Li4ZnCd3As4 in P-43m, at 2 GPa | WC | calculated band gap Eg: 0.2 eV
half-Heusler FeSbTa, (001) biaxial strain, ε∥ = +1%, ε⊥ = 0 | DFT (LDA) | calculated band gap Eg: 0.8 eV; vs measured: unstrained FeSbTa (F-43m): band gap = 0.53 eV (room-temperature FTIR reflectance)
trigonal CdGeN2 in P3m1, (0001) biaxial strain, ε = +1% | DFT (PBE) | calculated band gap Eg: 0.0 eV
AlTaO4 in C2/m, +3% uniaxial strain along [010] | HSE06@PBE | calculated band gap Eg: 5.9 eV
Ge3N4 in P31c, -1% biaxial strain in the (10-10) plane | DFT (r2SCAN) | calculated band gap Eg: 2.8 eV
orthorhombic Ge2N2O in Cmc21, uniaxial [001] strain of +1.2% | HSE06@PBE | calculated band gap Eg: 3.9 eV
wolframite-type O4ScTa in P2/c, -1.5% axial strain along [100] at fixed cross-section | rev-vdW-DF2 | calculated band gap Eg: 4.0 eV
ScAlN2 in P4/mmm | DFT (r2SCAN) | calculated band gap Eg: 1.1 eV
rhombohedral LiO6RbTa2 in R3, lattice fixed to that of KLiTa2O6 | DFT (PBE) | calculated band gap Eg: 2.9 eV
trigonal Al2GaSb3 in P3m1 | HSE06@PBE | calculated band gap Eg: 1.2 eV
monoclinic B7Ta6W in C2/m | SCAN | calculated band gap Eg: 0.0 eV
tetragonal GePdTa in P4/nmm, lattice fixed to that of VPdGe | rSCAN | calculated band gap Eg: 0.0 eV